Simulation summary

compound & symmetry & system & functional & remark & result & expt. \\
\hline
chalcopyrite cadmium germanium diarsenide & I-42d & - & PET-MAD-S 1.6 (machine-learned potential) & - & GH 29.64 GPa; VRH-averaged elastic modulus E 76.61 GPa; elastic stiffness constant C11 91.61 GPa; elastic stiffness constant C12 49.65 GPa; elastic stiffness constant C13 48.32 GPa; elastic stiffness constant C33 78.90 GPa & shear modulus = 28 GPa, Young's modulus = 74 GPa, C11 = 98 GPa (single crystal), C12 = 60.5 GPa (single crystal), C13 = 59.6 GPa (single crystal), C33 = 86.6 GPa (single crystal) \\
C18H10F2N2Se4 & P-1 & - & SevenNet-l3i5 (machine-learned potential) & doubtful: it includes the strain energy of another functional's geometry & heat of formation -0.1 eV/atom & - \\
carbon dioxide & Pa-3 & under 1.5 GPa & DFT-LDA & - & mean atomic volume 12 Å3/atom & CO2 (Pa-3) at ambient pressure: volume = 14.82 Å³/atom (150 K, diffraction) \\
CH3Cl3Sn & Pnma & under 6 GPa & DSH & - & theoretical lowest direct band-gap energy E_dir 6.206 eV & - \\
Cd4ZnS5 & R3m & (0001)-plane biaxial strain: +2.4% & GGA-PBEsol & - & effective mass of electrons 0.12 m0 & - \\
TaTiSi3C5 & Cm & under uniaxial strain of -1% in the [001] direction & PET-OMAD-S (machine-learned potential) & - & mean atomic volume 12 Å3/atom & - \\
InGaPAs & Pmn2_1 & - & r²SCAN & - & mean atomic volume 24 Å3/atom & - \\
ZrNi2Si2 & I4/mmm & - & r²SCAN & - & unit-cell edge length a 3.751 angstrom; c-axis lattice parameter 9.642 angstrom; density ρ 6.484 g/cm^3; average nearest-neighbor distance 2.381 angstrom; shortest Zr–neighbor distance in the first coordination shell 2.896 angstrom; longest Zr–X distance (X = first-shell neighbor) 3.054 angstrom & a = 3.75, c = 9.68 Å (diffraction) \\